compound; space group; system; theory; remark; net moment [μB per atom]; experiment
Ti₂Cu₆B; Fm3̄m, #225; using the Ti₂Ir₆B cell parameters; DFT (LDA); -; 0.20; -
Cu₂Cr₃TaS₈; R3̄m, #166; up-up-down spin configuration; HISS; -; 0.21; -
LaCrC2; Amm2; -; DFT (LDA); -; 0.26; -
VSn₃S₇Se; P3m1, #156; -3% (0001) biaxial strain; rVV10; -; 0.09; -
Fe₅Ge; P3̄m1, #164; using the Fe₅Sn cell parameters; SCAN; -; 2.23; -
CrMoN2; P4/mmm; -; DFT (PBEsol); -; 0.46; -
La2NiO4; I4/mmm; -; hybrid DFT (HSE06); -; 0.00; -
Mn₃CuAl₄; Pmmm, #47; -; DFT (r2SCAN); -; 0.98; -
FeCoB₂; Amm2, #38; +1% (100) biaxial strain; optB86b-vdW; -; 0.19; -
MnCo₂B₄; Immm, #71; parallel (FM) spin order; DFT (LDA); -; 0.20; -
K₂VBr₆; Fm3̄m, #225; FM spin arrangement; optB88-vdW; -; 0.11; -
Mn₃Co₄Pt; P4̄m2, #115; [100], [001] shear strain component = +4.5%; MN15-L; doubtful; 0.34; -
FePdMn2N; P4/mmm; -; DFT (PBEsol); -; 1.58; -
Ni₂Pd₄Co₃In₃; P3m1, #156; -; DFT (r2SCAN); -; 0.53; -
MnB4; Pnnm; -0.75% uniaxial strain along [001]; DFT (PBEsol); -; 0.10; -
TiMnSe₄; C2/m, #12; -; DFT (r2SCAN); -; 0.51; -
MnAg₅; Cmmm, #65; -; LAK; -; 0.72; -
Gd₂S₂Te; P3̄m1, #164; -; hybrid DFT (HSE06); -; 2.80; -
VPt2Al4; R-3m; +1% uniaxial strain along [1-100]; DFT (r2SCAN); not the ground state; 0.00; -
MnRu₂As; P4/mmm, #123; parallel (FM) spin order; DFT (PBEsol); -; 0.93; -
Cu₃FeSe₂S₂; Cmm2, #35; -; WC; -; 0.38; -
Co8Rh3; C2/m; -; DFT (r2SCAN); -; 1.65; -
Ru2FeAl; Fm-3m; -; TM; not the ground state; 0.77; -
Y3TiAl2O9; P-3m1; -; DFT (r2SCAN); -; 0.05; -
TiWCo₉Cu; R3m, #160; under uniaxial strain of +1.5% in the [11̄00] direction; DFT (PBEsol); -; 0.75; -
FeIn₂SnO₆; R3̄, #148; FM spin arrangement; BEEF-vdW; -; 0.42; -
MnBr₂; P4/nbm, #125; -; DFT (r2SCAN); -; 0.00; -
MoReS3Se; P3m1; at 4 GPa; rev-vdW-DF2; -; 0.04; -
Ni3In; Pm-3m; -; DFT (r2SCAN); -; 0.23; -
ZnNiO2; R3m; spins parallel; DFT (PBEsol); -; 0.50; -
Mn2Ga5; P4/mbm; -; hybrid DFT (HSE06); -; 0.96; saturation moment per atom 0.3871 μB (magnetisation measurement)
Eu₂BiSb₂; Immm, #71; +2% [010] uniaxial strain, lateral dimensions fixed; BEEF-vdW; -; 2.73; -